First-principles data

Formula & Space group & System & expt. & Theory & Volume [Å³ per atom] \\
\hline
tetragonal MgCu2S2 & I4/mmm & - & - & PET-OMat-S (machine-learned potential) & 15.8 \\
trigonal AlB2N2P & P3m1 & (0001) biaxial strain, ε = -2% & - & LAK & 9.4 \\
γ-TiAl & P4/mmm & 1 + 1 superlattice & - & MEAM (force field) & 16.5 \\
3C-SiC & - & ε_[110] = -1.6%, uniaxial & unstrained SiC (F-43m): volume = 10.35 Å³/atom (diffraction) & GFN1-xTB (tight binding) & 11.2 \\
hexagonal K3As & P63/mmc & - & volume = 36.99 Å³/atom (diffraction) & PET-OMAD-S (machine-learned potential) & 36.5 \\
hexagonal PtCu & P63/mmc & - & - & vdW-DF2 & 17.1 \\
zinc-blende GaSb & F-43m & -1% biaxial strain in the (001) plane & - & r²SCAN & 28.5 \\
rhombohedral ordered Mg0.5Zn0.5O & R-3m & (0001) biaxial strain, ε = +4.5% & - & rigid-ion Morse (force field) & 9.9 \\
rhombohedral MgTiS3 & R-3 & - & - & PET-OMAD-S (machine-learned potential) & 18.7 \\
cubic Ca3PCl3 & Pm-3m & - & volume = 26.22 Å³/atom (diffraction) & PET-MAD-S 1.6 (machine-learned potential) & 26.3 \\
tetragonal LaScP2 & P4/mmm & - & - & GGA-PBEsol & 22.7 \\
AuCd-type MoIr & - & - & volume = 14.64 Å³/atom (diffraction) & PET-OMAD-S (machine-learned potential) & 14.5 \\
sudburyite (PdSb) & P63/mmc & +3% biaxial strain in the (0001) plane & unstrained PdSb (P63/mmc): volume = 20.10 Å³/atom (diffraction) & PET-OMAD-S (machine-learned potential) & 20.8 \\
hexagonal PbTe & P-6m2 & - & PbTe (Fm-3m): volume = 33.36 Å³/atom (120 K, diffraction) & GGA-PBE & 35.8 \\
cubic ordered Ta0.25Nb0.75 & Fm-3m & - & - & GGA-PBEsol & 17.5 \\
δ-HfN & - & ε_[001] = +1%, uniaxial & unstrained HfN (Fm-3m): volume = 11.53 Å³/atom (diffraction) & GGA-PBEsol & 11.5 \\
Ni3Ti2S2 & R-3m & - & - & r²SCAN & 13.4 \\
zinc-blende CdTe & F-43m & (001) biaxial strain, ε = +0.5% & unstrained CdTe (F-43m): volume = 34.01 Å³/atom (diffraction) & Stillinger-Weber (force field) & 34.6 \\
rhombohedral TiNbC2 & R-3m & - & - & r²SCAN & 10.7 \\
CuAu-I Al0.5Ga0.5As & - & - & - & SCAN & 22.8 \\
tetragonal AlBAs2 & P-4m2 & - & - & GGA-PBE & 18.6 \\
tetragonal Li2CaGeO4 & I-42m & - & volume = 10.89 Å³/atom (diffraction) & rigid-ion Morse (force field) & 11.0 \\
cubic perovskite CsCaBr3 & Pm-3m & - & - & PET-OMat-S (machine-learned potential) & 38.4 \\
omega-Ti & - & pressurized to 12 GPa & Ti (P63/mmc) at ambient pressure: volume = 17.66 Å³/atom (diffraction) & GFN1-xTB (tight binding) & 16.9 \\
tetragonal ZrRuCoSi2 & I-4m2 & - & - & SevenNet-0 (machine-learned potential) & 14.7 \\
CrB-type NbB & - & - & volume = 11.39 Å³/atom (diffraction) & MACE-MPA-0 (machine-learned potential) & 11.5 \\
stishovite (SiO2) & P42/mnm & ε_[100] = +2%, uniaxial & unstrained SiO2 (P42/mnm): volume = 7.77 Å³/atom (300 K, diffraction) & non-SCC DFTB (tight binding) & 7.5 \\
zinc-blende AlP & F-43m & (001) biaxial strain, ε = +1% & - & MACE-MPA-0 (machine-learned potential) & 20.8 \\
trigonal GaBPSb & P3m1 & pressurized to 1.5 GPa & - & PET-OMAD-S (machine-learned potential) & 18.6 \\
Ge5Si & I-4m2 & - & - & GGA-PBE & 23.3 \\
rhombohedral MgGeN2 & R3m & (0001) biaxial strain, ε = +2.4% & - & PET-MAD-S 1.6 (machine-learned potential) & 12.4 \\
hexagonal LuAuGe & P63mc & - & volume = 19.68 Å³/atom (diffraction) & RPBE & 21.1 \\